First-principles data

crystal  space group  system  functional  theoretical minimum direct band gap [eV]  measured
rubidium hexafluorobromate (RbBrF6)  R-3m  under biaxial strain of +1.5% in the (10-10) plane  r2SCAN meta-GGA  4.267  -
BeCN2  I-4m2  at p = 10 GPa  DFT (PBEsol)  3.636  -
MgCdSSe  Pmm2  at 1 GPa  WC  1.545  -
Li2O  P42/mnm  started as P42/mnm  HSE06 hybrid DFT  5.101  -
ordered KNa0.5Li0.5ZnO2  Cm  -  PBEsol+D3(BJ)  1.668  -
BeZn4Se3Te2  Imm2  under uniaxial strain of -1% in the [010] direction  RS-DDH  2.302  -
InAl4PAs4  R3m  +1.5% uniaxial strain along [0001]  r2SCAN meta-GGA  1.487  -
NaLiSnF6  P312  -  HSE06 hybrid DFT  7.786  -
chalcostibite copper antimony disulfide  -  under biaxial strain of -1.2% in the (100) plane  N12-SX  1.759  unstrained CuSbS2 (Pnma): smallest direct gap = 1.6 eV (300 K, optical absorption)
magnesium silicon nitride (MgSiN2)  I-42d  at p = 15 GPa  DFT (PBEsol)  3.537  MgSiN2 (Pna21): smallest direct gap = 6.35 eV (film, optical transmittance)
Tl3TeBr  C2/m  under biaxial strain of +3% in the (100) plane  HSEsol  0.966  -
HgSb2Te2Cl2  C2/m  -  HSE06 hybrid DFT  1.052  -